Computed values

compound, space group, case, functional, formation energy [eV/atom], measured
K4LiAlO4, "I222, No. 23", -, DFT (r2SCAN), -2.00, -
Cs2NaCoF6, "R-3m, No. 166", -, r²SCAN+U, -2.76, -
Cs12Cr5O16F7, "C2, No. 5", -, r²SCAN+U, -2.36, -
Rb2SnAs2, Ibam, -, DFT (PBE), -0.42, -
A15 Ti3Hg, -, -, DFT (r2SCAN), -0.14, -
RuOF2, C2221, -, DFT (r2SCAN), -1.63, -
MnTiO4, "P-42_1m, No. 113", -, r²SCAN+U, -2.55, -
CaGdZr3N5, "R3m, No. 160", -, DFT (r2SCAN), -1.86, -
Lu2Co15Cd2, "R-3m, No. 166", -, DFT (r2SCAN), 0.03, -
VCl3, Fddd, -, r²SCAN+U, -1.49, VCl3 (R-3): formation enthalpy -143 kcal/mol (298 K)
PbFCl-type CaHCl, "P4/nmm, No. 129", -, hybrid DFT (HSE06), -1.62, formation enthalpy -504.2 kJ/mol (at 298 K)
TiNiGe, P63mc, no spin, DFT (r2SCAN), -0.70, -